First-principles data

Co3Cu3Sn2 (Pmmm) / DFT (PBEsol) / density of states within about 0.2 eV of the Fermi level: 0.964 states/eV per atom / spin polarisation near the Fermi level: -43.85 % / shear modulus (Hill average): 57.65 GPa / Young's modulus (Hill average): 155.2 GPa / largest spin moment on one atom: 0.804 μB / Poisson's ratio (Hill average): 0.346
Fe5GaIn2 (P4/mmm) / DFT (r2SCAN) / density of states within about 0.4 eV of the Fermi level: 0.614 states/eV per atom / spin polarisation near the Fermi level: -56.04 % / largest spin moment on one atom: 2.972 μB
RhPdAs (P4/nmm), +1.6% [100] uniaxial strain / DFT-LDA / volume: 15 Å³/atom
Ga3Al2As4Sb (Cm) / DFT (r2SCAN) / mean distance from the As site to its 4 nearest neighbours: 2.469 Å
Fe3Ni7 (C2/m) / PBEsol+DMFT / largest lasting moment of a d shell in the paramagnet: 2.544 μB / largest instantaneous moment of a d shell: 2.759 μB
alpha-TeO2 (P41212), +3% biaxial strain in the (001) plane, other dimensions held / DFT (r2SCAN) / mean electron effective mass: 0.94 m_e
Ag2InF5 (Cmcm), +0.5% equibiaxial strain in (010) / evGW0@r²SCAN / calculated smallest direct gap: 4.437 eV
C6H4ClNO (P2_1), pressure: 1 GPa / DFT-LDA / hole mass (harmonic mean over directions): 4.798 m_e
Mg4TiAg5 (P4/mmm) / PET-OMat-S (machine-learned potential) (remark: doubtful: it relaxed to a cell whose proportions differ from the given one's by over 8%) / bulk modulus: 69 GPa
silicon disulfide (SiS2) (C2/m) / HSE06+D3(BJ) (remark: doubtful: it includes the strain energy of another functional's geometry) / formation energy: -0.7 eV/atom; vs expt.: SiS2 (Ibam): formation enthalpy = -250 kJ/mol (298 K, thermochemical tables)
Ga8Si3GeO4 (C2), +3% equibiaxial strain in (100) / optPBE-vdW / calculated band gap: 0.0 eV
Ba2ScBiO6 (R-3), in the Pb2ScBiO6 lattice / DFT (PBEsol) / calculated smallest direct gap: 2.148 eV
Ba2PbSn2O7 (I4/mmm), pressure: 10 GPa / DFT (PBEsol) / volume: 14 Å³/atom
C2As2F12N2Te4 (P2_1/c), pressure: 8 GPa / r²SCAN+D3(BJ) (remark: without LO-TO splitting) / highest zone-center phonon frequency: 2378 cm-1
Pb5Sn2Se7 (Immm) / PET-MAD-S 1.6 (machine-learned potential) / volume: 29 Å³/atom
6R-tantalum diselenide, -0.5% equibiaxial strain in (0001) / HSEsol / calculated band gap: 0.0 eV; vs expt.: unstrained TaSe2 (2H, P63/mmc): band gap = 0 eV (a metal, no gap)